DFT results

ScGa2Y3N6 (Cm), on the lattice of ScGa2In3N6 / HSE06 / theoretical band gap 3.28 eV
GaAlAsSb (P3m1), +3.6% uniaxial strain along [1-100] / PBE+D3 / energy relative to the unstrained cell 8.862 meV/atom / uniaxial stress, positive in tension 3.022 GPa
Ti2WMoSi4 (Pmm2, #25), (001)-plane biaxial strain: +3% / PBE / density of states within about 0.2 eV of the Fermi level 0.429 states/eV per atom
TaNbP2 (Pmm2, #25), strained +5.4% in shear between [001] and [010] / MS2 (remark: doubtful) / mean Fermi velocity 3.413 10⁵ m/s
orthoferrite samarium ferrite / PBE+U / energy of formation -2.85 eV/atom; vs experiment: formation enthalpy = -1367 kJ/mol (compiled experimental thermochemistry)
Si3C (P-4m2) / r2SCAN / volume 14.7 Å³/atom
Re3Fe3Ni2 (Amm2, #38) / PBE / density of states within about 0.2 eV of the Fermi level 0.913 states/eV per atom / spin polarisation near the Fermi level 21.63 % / largest spin moment on one atom 1.828 μB
In3Al5N8 (P3m1), +0.75% shear strain between [1-100] and [0001] / PBE0@PBE / theoretical smallest direct gap 2.119 eV